## Rh5NbMg4 [No. 123]
DFT (PBEsol) results
density of states within about 0.4 eV of the Fermi level: 0.622 states/eV per atom

## MgGaInO4 [No. 160], neutral interstitial H atom, 28-atom cell
DFT (r2SCAN) results
calculated widest gap near the Fermi level: 2.491 eV
calculated gap between filled and empty levels: 0.000 eV

## CuPd6Nb [No. 123], neutral Pd monovacancy (next to 4 Nb and 8 Pd), 32-atom cell, from the pure elements
PET-OMat-S (machine-learned potential) results
formation energy: 1.70 eV

## AlGaMgO4 [No. 8], Pb dopant on an Al site (6-fold site), 1 in 8
DFT (PBEsol) results
substitution energy: 7.13 eV

## MoFr2OCl5(1 0 0) [No. 107], 7.3 Å film
HSEsol results
largest spin moment on one atom: 0.477 μB

## CoMgB [No. 129]
DFT (PBEsol) results
bulk modulus: 108 GPa

## Sc2NS [P63/mmc], (11-20) surface, 6.6 Å film
optPBE-vdW results
density of states within about 0.2 eV of the Fermi level: 0.567 states/eV per atom

## FeTa2K3O9 [No. 164]
HSEsol results
calculated widest gap near the Fermi level: 1.331 eV
calculated gap between filled and empty levels: 1.331 eV
largest spin moment on one atom: 2.747 μB

## SnTi2Ba3O9 [No. 35], neutral Ti monovacancy, 30-atom cell
SCAN0 results
calculated gap between filled and empty levels: 2.321 eV
net spin moment of the cell: 4 μB
largest spin moment on one atom: 0.720 μB

## Al2MgSe4 [No. 121], Te dopant on a Se site, 1 in 20
rMGGAC results
calculated widest gap near the Fermi level: 3.074 eV
calculated gap between filled and empty levels: 3.074 eV

## Sc3Fe8Ga [R3m], Pt substituting for Fe (site 2 of 4), 12.5% Pt
WC results
density of states within about 0.4 eV of the Fermi level: 0.860 states/eV per atom
spin polarisation near the Fermi level: -17.94 %
net spin moment of the cell: 11.19 μB
largest spin moment on one atom: 1.806 μB

## hcp barium(10-10), 15.0 Å film
DFT (r2SCAN) results
work function: 2.29 eV
expt.: Ba (Im-3m): work function 2.5 eV (value at 0 K)

## Al2Ti6O [No. 225], Mo dopant on a Ti site, 1 in 24
DFT (r2SCAN) results
remark: doubtful
substitution energy: 0.65 eV

## Au2CaSiGe [No. 42]
DFT-LDA results
density of states within about 0.4 eV of the Fermi level: 0.298 states/eV per atom

## CuTbSb2(1 0 1) [No. 129], 7.8 Å film
DFT (PBEsol) results
work function: 4.48 eV

## RuSrGe3 [No. 194], neutral Ge monovacancy, 30-atom cell, from the pure elements
DFT (r2SCAN) results
formation energy: 1.52 eV

## LiGaSe2 [I-42d]
DFT (r2SCAN) results
onset of strong absorption (10 per μm): 3.369 eV
reflectance at 589 nm: 19.36 %
refractive index at 589 nm: 2.571
extinction coefficient at 589 nm: 0.000
refractive index at 193 nm: 2.171
extinction coefficient at 193 nm: 1.714

## BaIrIn2 [Cmcm], (110) surface, 8.2 Å film
HSEsol+SOC results
calculated band gap: 0.00 eV

## MgPt2Pd8 [P-1], neutral Pd-on-Pt antisite, 33-atom cell
DFT (r2SCAN) results
mean outward shift of the defect site's first shell of neighbours: 0.002 Å
largest shift of a host atom: 0.009 Å

## Ta2SrBa3O9 [No. 164]
DFT-LDA results
volume: 14.8 Å³ per atom
expt.: Ta2SrBa3O9 (P63/mmc): volume 16.34 Å³/atom (diffraction)

## W2NbZrN4(11-20) [No. 187], 7.3 Å film
vdW-DF-cx results
work function: 3.80 eV

## PbSnO3 (lead metastannate) [No. 12]
PET-OMAD-S (machine-learned potential) results
volume: 15.5 Å³ per atom
expt.: PbSnO3 (Fd-3m): volume 15.39 Å³/atom (diffraction)

## Pt3Fe [No. 123], vanadium dopant on a Fe site, 1 in 8
OFR2 results
density of states within about 0.4 eV of the Fermi level: 0.882 states/eV per atom
spin polarisation near the Fermi level: -1.93 %
net spin moment of the cell: 4.936 μB
largest spin moment on one atom: 3.370 μB

## monoclinic ZrO2 [P21/c], W substituting for Zr, 1 in 8
optB88-vdW results
calculated widest gap near the Fermi level: 2.522 eV
calculated gap between filled and empty levels: 0.605 eV
expt.: undoped ZrO2 (P21/c): band gap 5.3 eV